Computed values

compound	space group	case	lab value	theory	remark	result
ScIn$_2$GaO$_6$	R3, #146	under biaxial strain of -0.75% in the (0001) plane	-	DFT (PBEsol)	doubtful	reciprocal of the direction-averaged inverse hole effective mass 1.637 m₀
GdCo$_3$B$_2$	P6/mmm, #191	-1.5% uniaxial strain parallel to [0001]	unstrained GdCo3B2 (P6/mmm): a = 5.056 Å (298 K)	DFT (PBEsol)	-	a-axis lattice constant 4.997 Å; c 2.921 Å; theoretical density 9.349 g/cm³; average nearest-neighbour interatomic distance 2.192 Å; minimum distance from B to its nearest neighbors 2.053 Å; longest B bond length in the first coordination shell 2.053 Å
HfMoO$_5$	C2/m, #12	[100] axis strained by -2.4%, remaining dimensions unchanged	-	PET-OMat-S (machine-learned potential)	without LO-TO splitting	highest-frequency Γ mode without LO–TO splitting 931 cm-1
ordered Hf$_2$Zr$_{0.5}$Ti$_{0.5}$SiO$_8$	P$\bar{4}$m2, #115	-	-	DFT-LDA	-	reciprocal of the direction-averaged inverse hole effective mass 5.927 m₀
MoSSe	-	sheet	-	Stillinger-Weber (force field)	without LO-TO splitting	highest-frequency Γ mode without LO–TO splitting 490 cm-1
cubic PbZrO$_3$	Pm$\bar{3}$m, #221	-	-	AM05	doubtful	reciprocal of the direction-averaged inverse hole effective mass 1.573 m₀
LiGaOTe	P3m1	-	-	DFT-LDA	-	DOS near E$_F$ (about ±0.2 eV) 0.409 states/eV per atom; average Fermi velocity 6.021 10⁵ m/s
Zn$_3$GeO$_4$	R3m, #160	under biaxial strain of +1% in the (0001) plane	-	r²SCAN+rVV10	-	atomic volume 12 A^3/atom
HfVN$_2$	P$\bar{6}$m2, #187	-	-	RPBE	-	theoretical electronic band gap 0.0 eV
CuZn$_5$O$_6$	P3m1, #156	-	-	r2SCAN meta-GGA	doubtful	DOS near E$_F$ (about ±0.4 eV) 0.188 states/eV per atom; spin polarization ratio near the Fermi energy -79.49 %; maximum local spin moment 0.601 Bohr magnetons
Zn7S6Se	Imm2	-1.5% biaxial strain in the (001) plane, other dimensions held	-	MACE-MPA-0 (machine-learned potential)	-	total energy per atom referenced to zero strain 4.467 meV/atom; average in-plane normal stress (+ tensile, − compressive) -2.397 GPa
Cu$_2$CdSiSe$_4$	I$\bar{4}$, #82	+1.5% uniaxial strain parallel to [001]	-	DFT (PBEsol)	-	reciprocal of the direction-averaged inverse hole effective mass 0.154 m₀; total energy per atom referenced to zero strain 0.639 meV/atom; uniaxial stress (+ tensile, − compressive) 0.654 GPa
Pb$_2$Zn$_5$STe$_6$	R3m, #160	-	-	PBE+D3	doubtful: so small a gap may close between the k-points	theoretical electronic band gap 0.0 eV
NaNbO$_3$	Pnma, #62	-	NaNbO3 (Pbcm): band gap = 3.78 eV (295 K, spectroscopic ellipsometry)	HSE06@PBE	-	theoretical electronic band gap 4.1 eV
Hf$_2$ZrS$_6$	P$\bar{3}$m1, #164	+3% [11$\bar{2}$0]/[1$\bar{1}$00] shear strain	-	HSE06@PBE	-	theoretical E$_g$^dir 2.458 eV
rock-salt TaC	Fm-3m	-	-	rev-vdW-DF2	without LO-TO splitting	highest-frequency Γ mode without LO–TO splitting 550 cm-1
Ni4ZnO5	Immm	+2% biaxial strain in the (001) plane	-	DFT (PBE)	-	longest Ni bond length in the first coordination shell 2.162 Å; relative change in the (001) interplanar spacing -2.041 %
ordered In$_{0.75}$Ga$_{0.25}$Se$_{0.5}$S$_{0.5}$	R3m, #160	-	-	rev-vdW-DF2	-	formation energy per atom -0.5 eV atom⁻¹
ScAlGa$_6$O$_{12}$	P1, #1	under biaxial strain of -0.75% in the (001) plane	-	PET-MAD-S 1.6 (machine-learned potential)	-	atomic volume 11 A^3/atom
TiAl$_2$NbCo$_8$	P3m1, #156	-	-	r2SCAN meta-GGA	doubtful: it includes the strain energy of another functional's geometry	formation energy per atom -0.2 eV atom⁻¹
cuprite Cu$_2$O	-	+1.5% [001]/[110] shear strain	unstrained Cu2O (Pn-3m): hole mass = 0.58 m_e (cyclotron resonance)	DFT-LDA	-	reciprocal of the direction-averaged inverse hole effective mass 0.428 m₀
Hf$_2$ZrSnO$_8$	I$\bar{4}$2m, #121	-	-	DFT (PBE)	-	atomic volume 12 A^3/atom
Ni$_3$Si	Pm$\bar{3}$m, #221	using the Ni$_3$Ge cell parameters	-	r2SCAN meta-GGA	-	average Fermi velocity 1.645 10⁵ m/s; maximum local spin moment 0.020 Bohr magnetons
ordered Ga$_{0.5}$Al$_{0.5}$As	C222, #21	-	-	DFT (PBE)	-	atomic volume 24 A^3/atom